potassium metaarsenite (#57)
functional: hybrid DFT (HSE06)
theoretical least direct gap: 5.16 eV

cubic lithium zinc antimonide
functional: hybrid DFT (HSE06)
theoretical least direct gap: 1.52 eV
density: 5.22 g/cm³
energy above competing phases: 7 meV/atom
observed: LiZnSb (GaGeLi type, P63mc): density = 5.222 g/cm³

Cs₄CdP₂ (#12)
functional: hybrid DFT (HSE06)
theoretical least direct gap: 1.41 eV

Cs3GeI3Br2 (Cmcm)
functional: hybrid DFT (HSE06)
theoretical least direct gap: 1.99 eV

NaRhO2 (P63/mmc)
functional: DFT (r2SCAN)
theoretical least direct gap: 1.71 eV
observed: NaRhO2 (R-3m): band gap = 1.8 eV (298 K, UV-vis diffuse reflectance)

MgSi₂B₁₂ (#62)
functional: r2SCAN+rVV10
theoretical least direct gap: 2.18 eV

LiAgBeF₄ (#82)
functional: hybrid DFT (HSE06)
theoretical least direct gap: 5.06 eV

MgSnF₄ (#2)
functional: hybrid DFT (HSE06)
theoretical least direct gap: 4.69 eV

Cs₂BrCl₅ (#166)
functional: hybrid DFT (HSE06)
theoretical least direct gap: 4.02 eV
density: 3.12 g/cm³

KLiAl₂Te₄ (#82)
functional: hybrid DFT (HSE06)
theoretical least direct gap: 2.86 eV
theoretical band gap with spin-orbit coupling: 2.64 eV

LiLaSiS₄ (#40)
functional: hybrid DFT (HSE06)
theoretical least direct gap: 3.55 eV
observed: band gap = 3.71 eV

CuC₄N₃ (#4)
functional: hybrid DFT (HSE06)
theoretical least direct gap: 3.56 eV